[DFT-LDA] Sr₂SnNbO₆ (P4/mmm): formation energy = -3.02 eV/atom
[optB88-vdW] ordered Hf₀.₅Zr₀.₅S₂ (C2/m) (remark: doubtful: it includes the strain energy of another functional's geometry): formation energy = -1.81 eV/atom
[DFT-LDA] ordered Sc₀.₅In₀.₅N (Pmn2₁), uniaxial [001] strain of +2.4%: computed lowest direct bandgap = 1.493 eV
[r2SCAN meta-GGA] CoNi₂Ru (P3m1): magnetic moment = 0.78 Bohr magnetons per atom
[DFT (PBEsol)] Ir₂GeSi₂ (I4/mmm), +0.75% isotropic strain within the (001) plane: unit cell dimension a = 4.106 Å, lattice parameter c = 9.449 Å, mass density = 10.70 g cm⁻³, mean NN distance = 2.504 Å, minimum first-shell coordination distance d_min of Ge = 3.126 Å, d_max from Ge to its first coordination shell = 3.130 Å
[PET-OMat-S (machine-learned potential)] Hf2Si2Ge3C (Fmm2): K0 = 84 GPa
[PET-MAD-S 1.6 (machine-learned potential)] K2WTlF6 (Fm-3m): mean atomic volume = 19.8 Å³ per atom
[DFT (PBE)] Na₂CO₃ (C2/m), +2.4% isotropic strain within the (100) plane: mean atomic volume = 12.4 Å³ per atom [measured: unstrained Na2CO3 (C2/m): volume 11.52 Å³/atom (diffraction)]
[DFT (PBE)] InGaAl₂P₄ (Pm) (remark: doubtful: the cell isn't fully relaxed): computed lowest direct bandgap = 1.308 eV
[rVV10] ordered SnS₀.₅Se₀.₅ (Amm2): formation energy = -0.52 eV/atom
[PBE+D3(BJ)] HgSe₂ (Pa3̄) (remark: without LO-TO splitting): maximum zone-center phonon frequency (no LO-TO splitting) = 253 cm⁻¹
[DFT (PBE)] BaAl₂ZrO₆ (P4/mmm): hole effective mass (harmonic mean over directions) = 0.808 m₀
[DFT (PBEsol)] AgInPt3O8 (R3m) (remark: doubtful): hole effective mass (harmonic mean over directions) = 2.994 m₀
[r2SCAN meta-GGA] AgBiCl₄, sheet, lattice parameters set to NaBiCl₄ values (remark: doubtful): hole effective mass (harmonic mean over directions) = 1.446 m₀
[SevenNet-0+D3(BJ) (machine-learned potential)] HfZrGeTiO₈ (I4̄), lattice parameters set to HfZrGeSiO₈ values: Hill shear modulus = 46.20 GPa, isotropic Young's modulus in the Voigt–Reuss–Hill (VRH) scheme = 130.8 GPa, second-order elastic constant C11 = 409.5 GPa, second-order elastic constant C12 = 217.2 GPa, second-order elastic constant C13 = 172.2 GPa, second-order elastic constant C33 = 378.8 GPa
[PET-OMAD-S (machine-learned potential)] In₂Al₂SbAs₃ (R3m): frequency of the lowest Γ-point optical mode (negative values denote imaginary frequencies) = 35.89 cm⁻¹
[DFT (PBEsol)] perovskite HgTiO₃ (R3̄c), uniaxial [11̄00] strain of -1%: computed energy gap = 1.43 eV
[DFT (PBEsol)] α-quartz SiO₂ (P3₁21), +2.25% isotropic strain within the (0001) plane (remark: without LO-TO splitting): maximum zone-center phonon frequency (no LO-TO splitting) = 1148 cm⁻¹ [measured: unstrained SiO2 (P3221): highest zone-centre phonon 1157 cm⁻¹ (1.5 K, infrared reflectivity fit)]
[r²SCAN+SOC] ZrReS4 (P-6m2), -1% biaxial strain in the (0001) plane: computed energy gap = 0.00 eV
[DFT (PBEsol)] NaInO₂ (R3̄m): mass density = 4.642 g cm⁻³, mean NN distance = 2.137 Å, unit cell dimension a = 3.303 Å, lattice parameter c = 19.29 Å, mean Na-site bond distance (CN = 2) = 2.115 Å
[DFT (PBEsol)] Pb2FeNbO6 (Pmm2), spins alternating (010) planes: largest local spin magnetic moment μ_spin = 3.876 μ_B [measured: PbFe0.5Nb0.5O3 (alloy, rhombohedral perovskite, R3): ordered moment 0.8 μB (polycrystal, for Fe, 77 K, neutron diffraction)]
[PBE+U] W₂CoZn₂O₈ (C2/c): largest local spin magnetic moment μ_spin = 2.730 μ_B
[vdW-DF-C09] WSSe, sheet, +1% uniaxial strain along the shortest lattice vector: hole effective mass (harmonic mean over directions) = 0.465 m₀, strain energy Es = 1.160 meV per atom, 2D uniaxial stress σ (positive in tension) = 1.213 N/m
[r²SCAN+rVV10] FeCr2O4 (Fd-3m), +1% biaxial strain in the (001) plane: largest local spin magnetic moment μ_spin = 3.232 μ_B